compound & symmetry & case & experiment & method & volume [Å³/atom] \\
\hline
C4Cl6Ge2O4Ru & P21/c & at 1 GPa & C4Cl6Ge2O4Ru (P21/c) at ambient pressure: volume 22.58 Å³/atom (diffraction) & PET-OMat-S+D3(BJ) (machine-learned potential) & 20.3 \\
MgHfN2 & P3m1 & - & - & DFT-HSE06 & 12.4 \\
Ba$_2$PbBr$_3$I$_3$ & P3 & - & - & PET-OMAD-S (machine-learned potential) & 34.1 \\
CsRbNa$_2$Cd$_2$O$_4$ & C2 & -1.2% biaxial strain in the (001) plane & - & DFT-PBEsol & 18.2 \\
Zn2OCl2 & Fddd & +0.5% uniaxial strain along [001] & - & DFT-HSE06 & 17.4 \\
NbCo2NiSi5 & P3m1 & +1.5% uniaxial strain along [1-100] & - & PET-MAD-S 1.6 (machine-learned potential) & 13.5 \\
Ga$_8$P$_7$Sb & I$\bar{4}$2m & - & - & DFT-r2SCAN & 21.2 \\
V6TeSe & P-3 & - & - & DFT-r2SCAN & 13.8 \\
MnFe$_3$Pd$_3$Ni & Pmm2 & at 2 GPa & - & DFT-PBEsol & 12.7 \\
LaPtGaN & P4/nmm & -1.2% uniaxial strain along [100] & - & DFT-PBEsol & 17.2 \\
Co$_6$GaAl$_5$ & Cmmm & +1% biaxial strain in the (001) plane & - & DFT-PBEsol & 11.4 \\
LuFeC$_2$ & P4/nmm & - & - & PET-OMat-S (machine-learned potential) & 10.9 \\